PBEsol run on hexagonal ScInS2 [P63/mmc], +1% biaxial strain in the (10-10) plane finished: orientationally averaged effective hole mass (harmonic average) = 0.261 m₀, energy relative to the unstrained structure = 1.338 meV per atom, avg. in-plane stress (+ = tension) = 1.158 GPa
SG4 run on monoclinic Ag2MgGeSe3Te [Cm] finished: ΔHf = -0.32 eV atom⁻¹
RPA@r²SCAN run on tetragonal Au2InSb [P4/mmm] finished: ΔHf = -0.06 eV atom⁻¹
r2SCAN run on hexagonal Ru9Pt [P-6m2], +5.4% shear strain between [1-100] and [11-20] finished: average DOS within approximately ±0.2 eV of the Fermi level = 0.847 states/eV per atom, energy relative to the unstrained structure = 22.82 meV per atom, shearing stress = 10.01 GPa
HSE06 run on Ge2S3Te, two-dimensional (2D) nanosheet, +0.8% biaxial strain in its plane (remark: doubtful) finished: vacuum work function = 5.32 eV
PBEsol run on rhombohedral CsBiTe2 [R3m] finished: lowest zone-center optical phonon frequency (negative if imaginary) = 44.99 1/cm
rSCAN run on monoclinic LaSc6InN8 [C2/m] finished: average volume per atom = 12.5 Å^3/atom
r²SCAN+rVV10 run on monoclinic Cr2TaHfC4 [P2/m] (remark: not the ground state) finished: ΔHf = -0.43 eV atom⁻¹
HSE06 run on stannite Ag2CoSnS4 (remark: doubtful: it includes the strain energy of another functional's geometry) finished: ΔHf = -0.46 eV atom⁻¹
PBEsol run on orthorhombic Zr2NiSi [Pmma] finished: average DOS within approximately ±0.4 eV of the Fermi level = 0.823 states/eV per atom
PET-OMat-S (machine-learned potential) run on monoclinic NbMo2Pt2Si6 [Cm] finished: lowest zone-center optical phonon frequency (negative if imaginary) = 65.03 1/cm
Tersoff (force field) run on 87R-SiC, +0.8% biaxial strain in the (0001) plane finished: average volume per atom = 10.5 Å^3/atom; vs experiment: unstrained SiC (R3m): volume = 10.35 Å³/atom (diffraction)